Computed values

- CoPd<sub>2</sub>PtNi<sub>4</sub> (P4/mmm, #123): SevenNet-l3i5 (machine-learned potential) atomic volume 12.8 Å³ per atom
- VS<sub>2</sub>H (R3m, #160): CHGNet 0.3.0+D3(BJ) (machine-learned potential) (remark: doubtful: it relaxed to a cell whose proportions differ from the given one's by over 8%) atomic volume 12.3 Å³ per atom
- double perovskite NaLa<sub>2</sub>TaO<sub>6</sub>, ε<sub>biax</sub> = -1.5% in the (001) plane: DFT-HSE06 atomic volume 13.7 Å³ per atom
- Hf<sub>2</sub>InN (R3m, #160): DFT-PBEsol atomic volume 16.4 Å³ per atom
- MgPd<sub>4</sub>Ag<sub>4</sub> (I4/mmm, #139), ε<sub>biax</sub> = +1.5% in the (110) plane: DFT-PBEsol atomic volume 15.7 Å³ per atom
- InBiS<sub>2</sub> (P2/c, #13): PET-MAD-S 1.6 (machine-learned potential) atomic volume 25.3 Å³ per atom
- Zr6CrSb2 (P-62m), -0.5% uniaxial strain along [1-100]: PET-OMat-S (machine-learned potential) atomic volume 21.6 Å³ per atom
- Ti<sub>2</sub>Pd<sub>3</sub>NiGe<sub>3</sub> (Amm2, #38), ε<sub>biax</sub> = -2.25% in the (001) plane: PET-MAD-S 1.6 (machine-learned potential) atomic volume 14.8 Å³ per atom
- tetragonal BaTiO<sub>3</sub>: CHGNet 0.3.0 (machine-learned potential) atomic volume 13.4 Å³ per atom [experiment: volume = 12.85 Å³/atom (diffraction)]
- HfNb<sub>2</sub>MoC<sub>4</sub> (C2/m, #12), [001] axis strained uniaxially by +1.5%: vdW-DF-C09 atomic volume 11.2 Å³ per atom
- MnPtSe<sub>3</sub>S (Pm, #6), spin-parallel state: optB86b-vdW atomic volume 19.9 Å³ per atom
- cubic LaAlO<sub>3</sub>: PBEsol+D3(BJ) atomic volume 10.6 Å³ per atom [experiment: volume = 11.08 Å³/atom (diffraction)]
- ordered V<sub>3</sub>Te<sub>0.5</sub>Se<sub>0.5</sub> (P-3, #147): DFT-r2SCAN atomic volume 13.8 Å³ per atom
- trüstedtite (Ni<sub>3</sub>Se<sub>4</sub>), ε<sub>biax</sub> = +1.5% in the (001) plane: DFT-PBEsol atomic volume 17.2 Å³ per atom [experiment: unstrained Ni3Se4 (C2/m): volume = 16.79 Å³/atom (diffraction)]
- 33R-SiC, at 12 GPa: MEAM (force field) atomic volume 9.9 Å³ per atom [experiment: SiC (P3m1) at ambient pressure: volume = 10.34 Å³/atom (diffraction)]
- Ge<sub>2</sub>SnSi<sub>3</sub>C<sub>6</sub> (P1, #1): r²SCAN+rVV10+SOC atomic volume 12.1 Å³ per atom